Calculations on MgZnSc4Se8 (F-43m) with HSE06 yield a theoretical min. direct gap of 1.471 eV. With HSE06, we obtain for Ba2TlNbO6 (barium thallium niobium oxide) (R-3) (+1.6% [0001] uniaxial strain) a theoretical min. direct gap of 3.907 eV, a strain energy of 1.944 meV/atom and a tension-positive uniaxial stress of 2.606 GPa. With PBEsol0, we obtain for Al2In4P3Sb2As (R3) (-2.25% (10-10) biaxial strain) a theoretical min. direct gap of 1.085 eV. With rVV10, we obtain for C3H12TlN (R3m) (at 3 GPa) a theoretical min. direct gap of 4.350 eV. With HSE06+D3(BJ), we obtain for Mo2WSe4Te2 (P-6m2) a theoretical min. direct gap of 0.847 eV. With HSE06+D3(BJ), we obtain for C10H8Br2Cl2N2Pt (P-1) (at 1 GPa) a theoretical min. direct gap of 3.249 eV. With r²SCANh, we obtain for CsNa4Cl5 (Immm) a theoretical min. direct gap of 5.997 eV. Calculations on MgHg2ZnTe4 (magnesium mercury zinc telluride) (P-4m2) ([001] axis strained by +1%, remaining dimensions unchanged) with HSE06 yield a theoretical min. direct gap of 1.081 eV, an orientationally averaged effective hole mass (harmonic average) of 0.186 m0, a strain energy of 0.559 meV/atom and a tension-positive uniaxial stress of 0.537 GPa. Calculations on Al6AsP5 (Cm) (-2% [001] uniaxial strain) with LAK yield a theoretical min. direct gap of 2.449 eV. With BLYP, we obtain for AuInGeSe2S2 (C2) (+1.6% uniaxial strain along [100]) a theoretical min. direct gap of 0.771 eV. Calculations on RbAs4N3O6 (P6/mmm) (constrained to the KAs4N3O6 lattice) with DD-r²SCANH yield a theoretical min. direct gap of 5.638 eV and a median photon energy of the optical transitions of 10.09 eV. With PBEsol, we obtain for Al2Zn3S5Se (R3) (+3% (0001) biaxial strain, out-of-plane dimension fixed) a theoretical min. direct gap of 2.062 eV. With DD-RSH-CAM, we obtain for nitronium nitrate (N2O5) (at 0.5 GPa) a theoretical min. direct gap of 6.150 eV. With DD-r²SCANH, we obtain for Ag3CuS2 (silver copper sulfide) (I4_1/a) (-0.8% (001) biaxial strain) a theoretical min. direct gap of 1.875 eV and a median photon energy of the optical transitions of 4.830 eV. Experiment gives unstrained Ag3CuS2 (jalpaite, I41/amd) a band gap of 1.05 eV (298 K, direct). Calculations on Cd3Mg2S3Se2 (Imm2) (-0.5% [001] uniaxial strain) with r2SCAN yield a theoretical min. direct gap of 1.889 eV. Calculations on SnTl2H5F (I4mm) with HSE06 yield a theoretical min. direct gap of 2.494 eV and a median photon energy of the optical transitions of 6.261 eV. With HSE06+D3, we obtain for C12H10Cl2ZnN2O4 (P-1) a theoretical min. direct gap of 4.000 eV. With HSE06+D3(BJ), we obtain for C10H10Br2N2 (P-1) a theoretical min. direct gap of 2.267 eV and an orientationally averaged effective hole mass (harmonic average) of 3.783 m0. Calculations on urea (CH4N2O) (P-42_1m) with QSGW yield a theoretical min. direct gap of 8.978 eV. Experimentally, it has an optical gap of 6.18 eV (optical data). Calculations on In2Cd4AsPN8 (Pm) with M11 yield a theoretical min. direct gap of 6.651 eV. With vdW-DF-cx, we obtain for AgC2N3 (Pnma) (+2.4% (100) biaxial strain) a theoretical min. direct gap of 3.748 eV. With GW (G0W0@PBEsol), we obtain for Zr4SnS7Se3 (P3m1) a theoretical min. direct gap of 1.943 eV. With rVV10, we obtain for CH6N3O4Re (P-1) (at 6 GPa) a theoretical min. direct gap of 2.851 eV. Calculations on Rb2ZnSnTe4 (rubidium zinc tin telluride) (I-42m) ([001] axis strained by -1.5%, remaining dimensions unchanged) with LDA yield a theoretical min. direct gap of 1.011 eV.